LiCa3 (P4/mmm) by r²SCAN -> net magnetic moment μ 0.0 μ_B/atom
orthorhombic Fe3As2P4 (Pnnm, orthorhombic), compare: mixture by LDA against the same mixture -> LDA energy relative to the mixture of competing phases 15 meV per atom
Cs34Sr7S24 (P1) by HISS -> band gap calculated with HISS 3.31 eV, theoretical Eg^dir − Eg (HISS) 0.00 eV
tetragonal CsRb3Hg2F4 (P4mm, tetragonal) by HSE -> theoretical band gap 1.9 eV
PbSb2O6-type CaSb2O6 by diffusion Monte Carlo on cohesion (with LDA's fixed nodes, against r2SCAN+rVV10) -> DMC correction to the cohesive energy -0.07 eV/atom
tetragonal Rb2RaSiS4 (I-42m, tetragonal) by r2SCAN+rVV10 -> formation energy -1.5 eV/atom
RbAg3Cd(CN)6 (P312) by HSE -> theoretical minimum direct band gap 3.77 eV
alpha-FeSO4, start: r²SCAN by DFT (r2SCAN) -> energy gap Eg of the r²SCAN calculation used as input to G₀W₀ 1.03 eV
monoclinic Re3S2Br2Cl3 (C2/m, monoclinic) by GGA-PBE -> density ρ 3.66 g/cm3, formation energy ΔEcp relative to the most competing phases -49 meV per atom, cohesive energy of the solid 4.33 eV/atom
orthorhombic K3Au5In (Imma, orthorhombic) by GGA-PBE -> V/N 27 Å3/atom; vs observed: volume = 25.80 Å³/atom (293 K, diffraction)
cubic NbFeSb (F-43m, cubic) by DD-r2SCANH with spin-orbit coupling -> DD-r2SCANH minimum direct gap minus fundamental gap 0.69 eV
Cs6HgP2Te (R-3m) by GGA-PBE -> formation energy -0.6 eV/atom
orthorhombic ZnOsS3 (Pmc2_1, orthorhombic) by r²SCAN -> theoretical band gap 0.1 eV
hexagonal LuPd2Al (P6_3/mmc, hexagonal) by r²SCAN -> net magnetic moment μ 0.0 μ_B/atom
cubic SiH4 (P2_13, cubic) by r2SCAN+D3 -> formation energy 0.0 eV/atom
Heusler Rh2CuSn (Fm-3m) by r²SCAN -> V/N 15 Å3/atom; vs observed: volume = 14.51 Å³/atom (diffraction)
CoTaO4 (I41md) by HSE -> theoretical band gap 3.5 eV
monoclinic Na6Ge2O7 (C2, monoclinic) by HSE -> theoretical minimum direct band gap 4.64 eV
orthorhombic FeSeO4 (Cmcm, orthorhombic) by r2SCAN+U -> density ρ 4.36 g/cm3
orthorhombic Pb3O4 (Pbam, orthorhombic) by r2SCAN+rVV10 -> V/N 18 Å3/atom; vs observed: volume = 18.19 Å³/atom (180 K, diffraction)
orthorhombic EuCuScTe3 (Cmcm, orthorhombic) by GGA-PBEsol -> energy to promote an f electron to empty band states (Hubbard-I limit) 2.0 eV
hexagonal CrNiAs (P-62m, hexagonal) by r2SCAN+rVV10 -> density ρ 7.71 g/cm3, formation energy ΔEcp relative to the most competing phases -73 meV per atom, cohesive energy of the solid 4.25 eV/atom, electronic DOS g(EF) 0.26 per eV per atom
monoclinic Np3Zr2Si4 (P2_1/c, monoclinic) by r²SCAN -> density ρ 8.65 g/cm3, formation energy ΔEcp relative to the most competing phases 1 meV per atom, cohesive energy of the solid 5.50 eV/atom, electronic DOS g(EF) 0.69 per eV per atom
orthorhombic CoPtO4 (Fdd2, orthorhombic), double counting: following, kelvin: 600 by PBEsol+DMFT at 600 K, paramagnetic -> DMFT spectral gap in the paramagnetic state 0.0 eV, effective mass enhancement from dynamical mean-field theory 1.1, DMFT-calculated electronic heat capacity coefficient per f.u. 12.5 mJ/(mol K²), largest long-time local moment (z component, paramagnetic DMFT) 0.2 μ_B, highest DMFT-calculated instantaneous local moment along the quantization axis 1.25 μ_B